Computed values

Formula, Space group, Case, Theory, Remark, Result, experiment
Hg2GeSe4, I-4, -, r²SCANh, -, calculated direct band gap 1.32 eV; calculated SOC-corrected band gap 1.20 eV; crystallographic density D_x 6.92 g/cm³; E_compound − E_competing phases -10 meV per atom, "band gap 1.17 eV (low-temperature tetragonal), optical gap 1.17 eV (at an unstated temperature, by diffuse reflectance), density 7.223 g/cm³ (low-temperature tetragonal, 298 K, calculated from lattice parameters, X-ray)"
GeSiSe3, C2/m, -, "a photodiode's simulation (drift-diffusion, with HSE06's gap and carriers and r²SCAN+rVV10's spectrum)", -, efficiency-bandwidth product 0.00 GHz, -
MgZr8, C2/m, -, r2SCAN meta-GGA, -, total magnetic moment per atom 0.00 μB per atom, -
Y2BiO2, I4/mmm, -, "r²SCAN, from the optical spectrum", -, intraband plasma frequency 4.81 eV, -
chalcopyrite CuAlTe2, -, "gap: HSE06, wavelength: 1550, thickness: 500", "r²SCAN with independent particles and HSE06's gap, where absorption reaches 1 per μm", -, absorption onset (α = 1 μm⁻¹) 2.30 eV, -
Li5Cu2Fe5O12, C2, -, Boltzmann equation in r²SCAN+U, without scattering by spins, "ratio of κ_ph along the most conductive direction to that along the least conductive (300 K, Boltzmann equation, r²SCAN+U) 1.56; κ_lat along the lowest-conductivity axis (T = 300 K, BTE, r²SCAN+U) 4.40 W/m-K; r2SCAN+U direction-averaged lattice thermal conductivity κ_L at 300 K 5.86 W/m-K", -
CuGeAsTe, R3m, -, r²SCAN+rVV10, -, phonon MFP at 50% of cumulative κ_L at 300 K from the Boltzmann transport equation with r2SCAN 65.0 nm; relative weight of four-phonon processes in the scattering of heat-conducting phonons at 300 K (r2SCAN Boltzmann transport) 12.0 %, -
Ra3CdO4, R-3c, (0001) surface, r2SCAN meta-GGA, -, surface formation energy 0.38 J m-2, -
CaP2, I4122, -, r2SCAN meta-GGA, -, total magnetic moment per atom 0.00 μB per atom, -
Nb2AuAl3, P4/mmm, -, r2SCAN meta-GGA, -, "hyperbolic bandwidth 0.00 eV; C*_ab 4; color coordinate L* 79; a* (+ red, − green) 1; b* component in CIE L*a*b* color space 4; lowest plasma energy ħω_p over all polarisations 4.24 eV", -
Ca3SnSe4, P4/mmm, -, optB86b-vdW, -, calculated band gap E_g 0.40 eV, -
(1 0 1) WCoB surface, Pnma, without spin polarization, r2SCAN meta-GGA, -, work function 4.88 eV, -